crystal & symmetry & system & theory & remark & result & experiment \\
\hline
erbium tantalate & #119 & - & MACE-MPA-0 (machine-learned potential) & - & bulk modulus K 167 GPa & - \\
R8 silicon & #148 & +2% biaxial strain in the (0001) plane, other dimensions held & GGA-PBE & - & lowest zone-centre optic mode frequency (negative when imaginary) 138.5 cm^-1 & - \\
Ca1 O6 Sr1 Ti1 Zr1 & #85 & +2.4% uniaxial strain along [110] & PET-OMat-S (machine-learned potential) & - & mean atomic volume 13.0 Å³ per atom & - \\
Al7 Ni1 & #65 & -1% uniaxial strain along [100] & PBE+rVV10L & - & theoretical E$_{g}$ 0.00 eV & - \\
brucite-type H$_{2}$NiO$_{2}$ & - & - & vdW-DF-C09 & - & magnetic moment 0.40 μB/atom & - \\
Cu1 In2 O6 Sn1 & #187 & at 5 GPa & r2SCAN+rVV10 & - & magnetic moment 0.12 μB/atom & - \\
α-cuprous aluminum tetrachloride & - & +0.5% uniaxial strain along [001] & MACE-MPA-0+D3(BJ) (machine-learned potential) & - & mean atomic volume 24.2 Å³ per atom & unstrained CuAlCl4 (Pna21): volume = 25.06 Å³/atom (293 K, diffraction) \\
Mo3 Nb1 S5 Se3 & #156 & - & GFN1-xTB (tight binding) & doubtful: it relaxed to a cell whose proportions differ from the given one's by over 8% & mean atomic volume 18.1 Å³ per atom & - \\
copper aluminum ditelluride & - & sheet, +3% uniaxial strain in its plane, at right angles to a shortest lattice vector & PW91 & - & average electron effective mass 0.20 m₀ & - \\
Cr1 Li1 S1 Se1 & #160 & - & GGA-PBE & - & m$_{h}$* (harmonic average over directions) 2.422 m₀; highest spin magnetic moment among all atomic sites 2.952 μB & - \\
Nb1 O6 Ta2 & #164 & - & MACE-MPA-0 (machine-learned potential) & doubtful: it relaxed to a cell whose proportions differ from the given one's by over 8% & lowest zone-centre optic mode frequency (negative when imaginary) 62.22 cm^-1 & - \\
nickel oxide & - & sheet, -0.75% biaxial strain in its plane & rigid-ion Morse (force field) & - & total energy per atom referenced to zero strain 2.502 meV atom⁻¹; mean in-plane stress (σ$_{xx}$ + σ$_{yy}$)/2 (negative in compression) -1.359 N/m & - \\
As1 Bi1 F2 N2 & - & sheet & PBE+D3(BJ) & - & theoretical E$_{g}$ (direct) 2.440 eV & - \\
ordered CdS$_{0.75}$Se$_{0.25}$ & #156 & - & PET-MAD-S 1.6 (machine-learned potential) & - & G$_{Hill}$ 15.02 GPa; E$_{VRH}$ 41.45 GPa; C$_{11}$ 79.09 GPa; C$_{12}$ 50.30 GPa; C$_{13}$ 42.32 GPa; C$_{33}$ 87.84 GPa & - \\
Al3 As5 Ga3 P1 & #156 & - & GFN1-xTB (tight binding) & without LO-TO splitting & highest Γ-point phonon frequency 404 cm^-1 & - \\
N2 Sc1 Y1 & #12 & - & GGA-PBE & doubtful: the gap is so narrow that the bands may be crossed or inverted & theoretical E$_{g}$ (direct) 0.580 eV & - \\
Al1 Co1 Ni1 & #107 & - & SevenNet-l3i5 (machine-learned potential) & doubtful: it relaxed to a cell whose proportions differ from the given one's by over 8% & G$_{Hill}$ 65.96 GPa; E$_{VRH}$ 175.5 GPa; C$_{11}$ 250.5 GPa; C$_{12}$ 121.2 GPa; C$_{13}$ 153.7 GPa; C$_{33}$ 195.2 GPa & - \\
Hf1 O6 Sr2 Zr1 & #87 & - & GGA-PBEsol & - & average electron effective mass 0.66 m₀ & - \\
molybdenum diselenide & - & sheet, -0.5% biaxial strain in its plane & revPBE & without LO-TO splitting & highest Γ-point phonon frequency 333 cm^-1 & - \\
Ag1 La1 O2 & #166 & - & PET-OMAD-S (machine-learned potential) & - & mean atomic volume 18.9 Å³ per atom & - \\
C7 Pb1 Si4 & #174 & +0.75% uniaxial strain along [1-100] & PBE+D3(BJ) & doubtful: the gap is so narrow that the bands may be inverted & m$_{h}$* (harmonic average over directions) 0.103 m₀ & - \\
Li4Ag2ZnGa & R3m & - & GGA-PBEsol & - & ΔE$_{f}$ -0.26 eV atom⁻¹ & - \\
Al2 Ga1 In4 P7 & #160 & +3% uniaxial strain along [11-20] & GGA-PBE & - & mean atomic volume 24.3 Å³ per atom & - \\
Al1 O3 V1 & #155 & +3% uniaxial strain along [11-20], other dimensions held & MACE-MPA-0 (machine-learned potential) & - & total energy per atom referenced to zero strain 8.479 meV atom⁻¹; uniaxial stress (tension positive) 9.008 GPa & - \\
LaFeCu4Sn & Pnma & - & GGA-PBE & - & highest spin magnetic moment among all atomic sites 2.610 μB & - \\
TiCu & R-3m & - & GGA-PBE & - & ΔE$_{f}$ 0.11 eV atom⁻¹ & TiCu (P4/nmm): formation enthalpy = -22.2 kJ/mol, or -0.115 eV/atom (powder, calorimetry) \\
Co4 Pd1 Pt2 Rh1 & #10 & - & MACE-MPA-0 (machine-learned potential) & - & G$_{Hill}$ 102.8 GPa; E$_{VRH}$ 265.9 GPa & - \\
Li2 Nb1 O6 Ta1 & #146 & - & GW (G0W0@PBE) & - & theoretical E$_{g}$ 5.15 eV & - \\
Ga1 Mn1 Ni2 & #225 & - & GGA-PBEsol & without LO-TO splitting & highest Γ-point phonon frequency 260 cm^-1 & - \\
SiO2 & P6222 & +2% biaxial strain in the (11-20) plane & r²SCAN & - & mean biaxial stress (tension positive) 4.494 GPa & - \\
8H-silicon carbide & - & -1.5% uniaxial strain along [0001] & GGA-PBEsol & - & mean atomic volume 10.3 Å³ per atom & unstrained SiC (8-layer polytype, P63mc): volume = 10.34 Å³/atom (diffraction) \\
Mg1 O4 Y2 & #139 & at 2 GPa & LAK & - & theoretical E$_{g}$ 3.72 eV & - \\